Calculated properties

1. ordered Sn0.25Ge0.75Te in Cm, monoclinic, +2.4% (001) biaxial strain: MACE-MPA-0 (machine-learned potential) volume 30 Å³ per atom
2. nickel(II) niobate in P-1, triclinic: PBEsol calculated band gap 0.9 eV; vs lab value: NiNb2O6 (columbite-type orthorhombic, Pbcn): band gap 2.2 eV
3. 3R-MoS2 in R3m, +0.75% biaxial strain in the (0001) plane: LDA volume 17 Å³ per atom; vs lab value: unstrained MoS2 (R3m): volume 17.73 Å³/atom (diffraction)
4. ScGaN2 in P-4m2: PBE volume 13 Å³ per atom
5. ordered HgSe0.5S0.5 in P-4m2, tetragonal, -3.6% (100) biaxial strain: PBE volume 28 Å³ per atom
6. BaZnSbF in P4/nmm, tetragonal: PET-MAD-S 1.6+D3(BJ) (machine-learned potential) bulk modulus 47 GPa
7. ScAl3O6 in R3, rhombohedral: rSCAN (remark: doubtful) hole mass (harmonic mean over directions) 1.058 m_e
8. anatase TiO2 in I41/amd, +4.5% shear strain between [100] and [001]: GW (G0W0 from PBE) calculated smallest direct gap 3.945 eV; vs lab value: unstrained TiO2 (anatase, I41/amd): smallest direct gap 3.5 eV